Computed values

When the (010) surface of RbSbF3Br (P-1) (20.4 Å film) is calculated with r2SCAN+D4, the valence band maximum below the vacuum level is 6.2 eV.
We ran r2SCAN on Pt substituting for Ag in MgIrAgIn (F-43m) (1 in 8) and found that its a-axis length is 6.470 Å, its avg. dopant–NN distance (8 neighbors) is 2.765 Å and its ΔV_atom/V_atom is -0.709 %.
We ran BLYP on the (1 1 0) surface plane of ordered Cd0.5Hg0.5Te (I-42d) (9.2 Å slab) and found that its theoretical lowest direct band-gap energy E_dir is 1.127 eV.
When Ti2W2C3 (R3m) is calculated with r2SCAN+rVV10+SOC, the density of states within about 0.4 eV of the Fermi energy is 0.412 states/eV per atom.
When a neutral V_Al center in SrAlSi2 (P-3m1) (32 atoms/cell) is calculated with r2SCAN+SOC, the density of states within about 0.4 eV of the Fermi energy is 0.281 states/eV per atom.
We ran LDA on BaSi2 (Cmmm) and found that its theoretical bandgap energy is 0.0 eV. Experimentally, BaSi2 (Pnma) has a band gap of 1.3 eV.
When the (0 1 0) surface plane of ZnSnO3 (Pnc2) (3.9 Å slab) is calculated with HSE06, the theoretical lowest direct band-gap energy E_dir is 2.412 eV. As measured, bulk ZnSnO3 (R-3) has an optical gap of 3.7 eV (at an unstated temperature, by optical absorption).
When Sc5HfAg4 (P4/mmm) is calculated with r2SCAN, the theoretical bandgap energy is 0.0 eV.